Calculated properties

## Au2Si (Cmcm)
optB88-vdW results
remark: doubtful: it includes the strain energy of another functional's geometry
energy relative to the Fm-3m structure: 32.71 meV/atom

## Ca3PdAs4 (Immm, no. 71), in the Sr3PdAs4 lattice
DFT-PBEsol results
lowest optical phonon at the zone centre (negative if imaginary): 34.62 cm⁻¹

## ScSb3SeTe5 (R3m, no. 160)
vdW-DF2 results
electron effective mass: 0.18 m_e

## Sc2CS (R3m, no. 160), +2% equibiaxial strain in (0001)
DFT-r2SCAN results
volume: 16 Å³/atom

## calcite-type InBO3 (R-3c, no. 167)
DFT-r2SCAN results
bulk modulus: 174 GPa
lab value: bulk modulus 158 GPa (synchrotron powder XRD in a diamond anvil cell at room temperature)

## Sc4CSe3 (Cmmm, no. 65)
DFT (LDA) results
density of states within about 0.2 eV of the Fermi level: 0.389 states/eV per atom

## ordered GaP0.25As0.25Sb0.5 (P3m1, no. 156)
DFT-r2SCAN results
formation energy: -0.3 eV/atom

## ordered BaPdSi0.5Ge2.5 (Amm2, no. 38), [010]–[100] shear strain: +3.6%
SevenNet-0 (machine-learned potential) results
energy relative to the unstrained cell: 1.044 meV/atom
shear stress: 0.406 GPa

## PdAgSn4 (P4/mmm, no. 123)
DFT-PBEsol results
density of states within about 0.4 eV of the Fermi level: 0.453 states/eV per atom

## MgNbSb (P4/nmm, no. 129)
rSCAN results
volume: 22 Å³/atom

## Zr6CN5 (R32, no. 155), in the Nb6CN5 lattice
DFT-r2SCAN results
calculated band gap: 0.0 eV

## Y2InSbTe6 (Cm, no. 8)
DFT (LDA) results
volume: 32 Å³/atom